Compound & Space group & lab value & Functional & Result \\
\hline
orthorhombic TlPO$_3$ & Pnma, #62 & - & HSE06 hybrid DFT & calculated least direct gap 5.35 eV \\
orthorhombic Ca$_2$AgBiS$_4$ & Cmmm, #65 & - & HSE06 hybrid DFT & calculated least direct gap 2.55 eV \\
Ta2O5 & C2/m & Ta2O5 (Amm2): band gap = 4.0 eV (powder, diffuse reflectance) & HSE06 hybrid DFT & calculated least direct gap 4.64 eV \\
orthorhombic NiVF$_4$ & Cmmm, #65 & - & r2SCAN meta-GGA & calculated least direct gap 0.50 eV \\
cubic As$_4$O$_6$ & I$\bar{4}$3m, #217 & As4O6 (monoclinic, P21/c): band gap = 4.0 eV; As4O6 (octahedral, Fd-3m): density = 3.85 g/cm³ (single crystal) & HSE06+D3 & calculated least direct gap 4.38 eV; density 3.44 g/cm³; energy above competing phases 73 meV/atom \\
trigonal ZrB$_6$O$_9$Te$_2$ & P321, #150 & - & HSE06 hybrid DFT & calculated least direct gap 1.19 eV \\
rhombohedral LaH$_2$Br & R$\bar{3}$m, #166 & - & HSE06 hybrid DFT & calculated least direct gap 3.51 eV \\
orthorhombic Ba$_2$HfSe$_4$ & Cmce, #64 & - & HSE06 hybrid DFT & calculated least direct gap 1.35 eV \\